Computed values

Compound  Space group  System  Method  Remark  Result  measured
La2Ti2O7 pyrochlore  -  -  HSE06  -  calculated min. direct gap 4.43 eV  La2Ti2O7 (monoclinic perovskite, P21): band gap = 3.8 eV
PbTeSe3  #62  -  HSE06  -  calculated min. direct gap 0.58 eV  -
Pb3SnTe4  #160  spin-unpolarized  HSEsol  -  calculated min. direct gap 0.29 eV; crystal density 7.85 g cm⁻³  -
Ti4SnO10  #2  -  HSE06  -  calculated min. direct gap 3.46 eV  -
Ba3Zr2S7  #139  -  HSE06  -  calculated min. direct gap 1.61 eV; calculated SOC-corrected band gap 1.27 eV  Ba3Zr2S7 (P42/mnm): band gap = 1.28 eV (single crystal, 295 K, photoluminescence peak)
InNbO4  #12  -  HSE06  -  calculated min. direct gap 5.38 eV  -
BaSr2O3  Immm  -  HSE06  -  calculated min. direct gap 3.93 eV  -
BaAg2O2  #141  -  HSEsol  -  calculated min. direct gap 3.11 eV; calculated SOC-corrected band gap 2.97 eV; crystal density 7.11 g cm⁻³; energy relative to the most stable decomposition products 42 meV/atom  -
GaSiSe  #166  -  HSE06  -  calculated min. direct gap 1.66 eV; calculated SOC-corrected band gap 1.64 eV  -
Ho2SiI2  #166  -  HSE06  4f levels left out  calculated min. direct gap 0.86 eV  -
thortveitite-type Sc2Ge2O7  -  -  HSE06  -  calculated min. direct gap 6.31 eV; calculated SOC-corrected band gap 6.28 eV  -
Ag2ZnSiTe4  #82  -  HSE06  -  calculated min. direct gap 1.56 eV; calculated SOC-corrected band gap 1.34 eV  -
CuPt-ordered InGaP2  R3m  -  HSE06  -  calculated min. direct gap 1.49 eV; calculated SOC-corrected band gap 1.45 eV  band gap = 1.85 eV (CuPt-ordered, 298 K, ordered alloy, smallest gap observed), band gap = 1.8 eV (CuPt-ordered, 298 K, approximate, spontaneously ordered sample)
Cu2HgSnTe3Se  #8  -  HSE06  -  calculated min. direct gap 0.32 eV; calculated SOC-corrected band gap 0.13 eV  -
Cs2SnP2  #72  -  HSE06  -  calculated min. direct gap 2.38 eV; calculated SOC-corrected band gap 2.07 eV; crystal density 3.93 g cm⁻³; energy relative to the most stable decomposition products 1 meV/atom  -
CaZnF4  I41/a  -  HSE06  -  calculated min. direct gap 7.76 eV  -
ordered ZnSe0.25S0.75  #121  -  HSE06  -  calculated min. direct gap 3.14 eV; calculated SOC-corrected band gap 3.08 eV  -
CdZnSb2  P212121  -  r2SCAN+rVV10  -  calculated min. direct gap 0.50 eV  -
LaGaSe2  Pm  -  HSE06  -  calculated min. direct gap 1.74 eV; calculated SOC-corrected band gap 0.96 eV  -
MgGa2Te4  #164  -  HSE06+D3  -  calculated min. direct gap 0.80 eV; calculated SOC-corrected band gap 0.51 eV; crystal density 5.49 g cm⁻³; energy relative to the most stable decomposition products 22 meV/atom  -
MnSn(BO3)2  #148  -  HSE06  -  calculated min. direct gap 4.23 eV; crystal density 4.78 g cm⁻³; energy relative to the most stable decomposition products -13 meV/atom  density = 4.73 g/cm³ (tusionite, dolomite type, measured specific gravity)
Sr3Ge2B6O16  P-1  -  HSE06  -  calculated min. direct gap 6.73 eV  -
Sc2O3  #167  -  HSE06  -  calculated min. direct gap 6.19 eV; crystal density 3.94 g cm⁻³; energy relative to the most stable decomposition products 40 meV/atom  Sc2O3 (Ia-3): band gap = 6.0 eV (approximate); Sc2O3 (cubic, Ia-3): density = 3.864 g/cm³ (298 K)
HgC4N2H14Br4  #14  -  HSE06  -  calculated min. direct gap 2.80 eV; calculated SOC-corrected band gap 2.59 eV  -
alpha-LiGaO2  -  -  HSE06  -  calculated min. direct gap 6.12 eV  LiGaO2 (orthorhombic, Pna21): band gap = 5.6 eV
Pb2Bi2Se5  #164  -  HSE06  -  calculated min. direct gap 0.92 eV  -
Sr3GeS4  Pmn21  -  HSE06  -  calculated min. direct gap 2.75 eV; calculated SOC-corrected band gap 2.74 eV  -
FeAsS  P21/c  -  HSE06  -  calculated min. direct gap 1.67 eV  band gap = 0.78 eV
Sr3In(BO3)3  #148  -  HSE06  -  calculated min. direct gap 5.73 eV; calculated SOC-corrected band gap 5.60 eV; crystal density 4.63 g cm⁻³; energy relative to the most stable decomposition products -4 meV/atom  -
KNdTe4  #125  -  HSE06  4f levels left out  calculated min. direct gap 1.58 eV  -
Gd5Ru2O12  #12  -  HSE06  -  calculated min. direct gap 2.11 eV  -
Cu2SiTe2Se  #36  -  HSE06  -  calculated min. direct gap 1.20 eV; calculated SOC-corrected band gap 0.95 eV  -